Calculated properties

Compound, Symmetry, System, measured, Method, Remark, Highest optical phonon frequency at Γ [cm^-1]
ScLuO4, Cm, -, -, SevenNet-0 (machine-learned potential), without LO-TO splitting, 695
hexagonal LiO, P6_3/mmc, -, "highest zone-centre phonon = 790 cm⁻¹ (powder, Raman)", DFT-PBEsol, without LO-TO splitting, 829
VO, P4/nmm, +1.5% shear strain between [100] and [001], -, MACE-MPA-0 (machine-learned potential), doubtful: it relaxed to a cell whose proportions differ from the given one's by over 8%; without LO-TO splitting, 298
Pb5SiC2, R3m, -, -, DFT (r2SCAN), without LO-TO splitting, 490
Mg2YSi2, P4/mmm, -1.6% biaxial strain in the (001) plane, -, hybrid DFT (HSE06), without LO-TO splitting, 489
FeCuBaYO5, P4mm, -1% [001] uniaxial strain, "unstrained FeCuBaYO5 (alloy, P4/mmm): highest zone-centre phonon = 675 cm⁻¹ (300 K, Raman)", DFT (r2SCAN), not the ground state; without LO-TO splitting, 633
Cu2Mg2Ba, I4/mmm, lattice parameters set to CaMg2Cu2 values, -, DFT-PBEsol, without LO-TO splitting, 302
InAlN2, P3m1, -, -, PET-OMAD-S (machine-learned potential), without LO-TO splitting, 702